First-principles data

Experiment gives unstrained RuGe (B20 cubic, P213) a band gap of 0.15 eV (ceramic, electrical resistivity). LAK predicts that B20 RuGe (P2₁3) (-3% uniaxial strain along [001]) (remark: doubtful: the gap is so narrow that the bands may be crossed or inverted) has a computed band gap of 0.10 eV.

LDA predicts that ZrMoS₄ (Pm) (+3% biaxial strain in the (001) plane, other dimensions held) has a density of states within about 0.2 eV of the Fermi level of 0.720 states/eV per atom, an energy relative to the unstrained cell of 23.48 meV/atom and a mean in-plane stress, positive in tension of 6.394 GPa.

r2SCAN+D3(BJ)-ATM predicts that KNaLiAlH₆ (F4̄3m) has a mean electronic relative permittivity of 3.324, a long-wavelength refractive index (mean over directions) of 1.823 and a birefringence (extraordinary less ordinary index) of 0.000.

MACE-MPA-0 (machine-learned potential) gives InGaAlPAs₂ (Cm) an energy of mixing from Ga2AlPAs2 and In2AlPAs2 in the Cm structure of 3.869 meV/atom.

PBEsol gives LaIr₃Ni₂ (P6/mmm) (remark: without LO-TO splitting) a highest zone-center phonon of 286 cm⁻¹.

LDA gives TiPdTe4 (P-3m1) (on the lattice of PtPdTe4) a largest spin moment on one atom of 0.016 μB.

SevenNet-l3i5 (machine-learned potential) predicts that NaMgZnBO3Br2 (R3) has a lowest optical phonon at the zone centre (negative if imaginary) of 35.19 cm⁻¹.

r2SCAN gives SiC (Pnnm) (at 6 GPa) a longest distance from C to its first shell of neighbours of 1.597 Å and a change in volume of -2.679 %.

r2SCAN gives Cd2Be2S3Se (Amm2) (at 2.5 GPa) a static dielectric constant of 8.9.

As measured, NiMn (Pm-3m) has a volume of 13.23 Å³/atom (diffraction). HSE06 gives B2 NiMn (Pm3̄m) a volume of 13.0 Å³ per atom.

MACE-MPA-0 (machine-learned potential) predicts that BaCuSn₂ (R3̄m) has an elastic constant C44 of 22.54 GPa, a Poisson's ratio (Hill average) of 0.284, a longitudinal speed of sound in a polycrystal of 3.067 km/s, a transverse speed of sound in a polycrystal of 1.684 km/s and an elastic Debye temperature of 182.5 K.

r2SCAN gives K₂LiScI₂Br₄ (I4/m) (-1.5% biaxial strain in the (110) plane) a computed smallest direct gap of 3.198 eV.